We ran PBE+D3(BJ) on ordered Mo0.25W0.75S2 (Imm2) (-0.8% biaxial strain in the (001) plane) (remark: doubtful) and found that its electron band mass is 0.52 m0.
When MnRu3B2C2 (P-6m2) is calculated with PBE (remark: doubtful), the net magnetization is 0.19 Bohr magnetons per atom.
As measured, ZrO2 (cubic, Fm-3m) has a bulk modulus of 239 GPa (film, nanostructure, nanocrystalline, 5-10 nm grains, stabilizer-free, derived from indentation, nanoindentation). When fluorite zirconia is calculated with r2SCAN+rVV10, the incompressibility is 262 GPa.
When ordered AlP0.8As0.2 (Imm2) (-1% uniaxial strain along [100]) is calculated with PBEsol, the maximum first-shell As–neighbour separation r_max is 2.448 Å and the mean transverse strain ε_trans is 0.262 %.
Experimentally, unstrained CaSe (NaCl type, Fm-3m) has a band gap of 3.85 eV (single crystal, 2 K, indirect, X conduction band to Γ valence band). We ran PBEsol on calcium selenide (Fm-3m) (on the lattice of PbSe) and found that its calculated band gap is 2.13 eV.
We ran PBEsol on Al2BaNbO6 (R32) and found that its atomic volume is 10.8 Å3/atom.
In the lab, unstrained La2O3 (P-3m1) shows a highest zone-centre phonon of 408 cm⁻¹ (single crystal, Raman spectroscopy). When hexagonal La2O3 (P-3m1) (-1.6% biaxial strain in the (0001) plane) is calculated with PET-OMat-S+D3(BJ) (machine-learned potential) (remark: without LO-TO splitting), the top zone-centre optical mode is 442 cm^-1.
When ordered In0.4Ga0.6N (R3m) is calculated with MACE-MPA-0 (machine-learned potential), the heat of formation is -0.22 eV/atom.
We ran PBE on Ba2ZrTiO6 (Fm-3m) (at 5 GPa) and found that its lattice parameter a is 8.160 Å, its theoretical density is 6.232 g/cm³, its average nearest-neighbor distance is 2.174 Å, its shortest Ti nearest-neighbour distance is 1.982 Å, its maximum first-shell Ti–neighbour separation r_max is 1.982 Å and its change in cell volume is -2.946 %.
We ran PBEsol+U+D3(BJ) on Cu5Li3O4 (C2) (on the lattice of In3Cu5O4) (remark: doubtful: a control may not isolate what it is meant to, or may not be quite as described) and found that its electron band mass is 1.31 m0.
When BInSb2 (R3m) is calculated with SevenNet-l3i5 (machine-learned potential) (remark: without LO-TO splitting), the top zone-centre optical mode is 349 cm^-1.
We ran PET-OMAD-S (machine-learned potential) on RbAlO2 (Fd-3m) (+3% biaxial strain in the (110) plane) and found that its E_strain is 16.43 meV per atom and its avg. in-plane stress (+ = tension) is 5.170 GPa.
When CGe3Si6Sn2 (P1) (+2% biaxial strain in the (010) plane) is calculated with PBEsol, the atomic volume is 21.0 Å3/atom.
We ran PBEsol on NbCrC (P3m1) and found that its lowest ω_opt(Γ) (< 0 if imaginary) is 218.3 cm^-1.
We ran vdW-DF-C09 on RbBrF6 (R-3) and found that its atomic volume is 15.3 Å3/atom.
We ran r2SCAN on Ba2SnRuO6 (P4/mmm) (remark: doubtful: it includes the strain energy of another functional's geometry) and found that its heat of formation is -2.27 eV/atom.